DFT results

trigonal SrNiSeO6 (space group P312, No. 149), in the unit cell of SrNiTeO6 by HSE → theoretical band gap 2.9 eV
SrSnO3 (space group R-3) by vdW-DF → theoretical band gap 2.4 eV; vs lab value: SrSnO3 (Pnma): optical gap = 3.88 eV (298 K, direct allowed, undoped sample, UV-visible absorption)
Ta2NbPd (space group P4/mmm) by r²SCAN → theoretical band gap 0.0 eV
trigonal Ga4P2AsSb (space group P3m1, No. 156), in the unit cell of Al4P2AsSb by WC → theoretical band gap 0.0 eV
trigonal MgCdS2 (space group P3m1, No. 156), uniaxial strain ε = -1% along [1-100] by RS-DDH → theoretical band gap 3.3 eV
orthorhombic Sc3InBi2O4 (space group Amm2, No. 38) by r²SCAN+rVV10 → theoretical band gap 0.0 eV
monoclinic Mg4TaPN6 (space group Cm, No. 8) by rVV10 → theoretical band gap 2.7 eV
triclinic Cu2ZnSnS3Se (space group P1, No. 1) by HSE → theoretical band gap 1.2 eV
Rb2MnF5Br (space group I4mm) by evGW@r²SCAN → theoretical band gap 6.6 eV
tetragonal Co2WSi3 (space group P-4m2, No. 115) by HSE → theoretical band gap 0.6 eV
rhombohedral CaPtF (space group R-3m, No. 166) by GGA-PBEsol → theoretical band gap 0.0 eV
Al3B2P3Sb2 (space group R3m), on the lattice of Al3B2P3As2 by HSE → theoretical band gap 0.0 eV
FeGe2 (space group I4/mcm), +2.4% biaxial strain in the (110) plane by HSE → theoretical band gap 0.0 eV; vs lab value: unstrained FeGe2 (I4/mcm): band gap = 0 eV (metallic, no gap)
tetragonal LaYH4 (space group P4/mmm, No. 123), 1:1 superlattice by HISS → theoretical band gap 0.0 eV
tetragonal InCu2SiS4 (space group I-42m, No. 121), in the unit cell of AuCu2SiS4 by HSEsol+SOC → theoretical band gap 0.0 eV
zinc-blende BeS by GW (G0W0 from PBEsol) → theoretical band gap 4.4 eV; vs lab value: band gap = 5.5 eV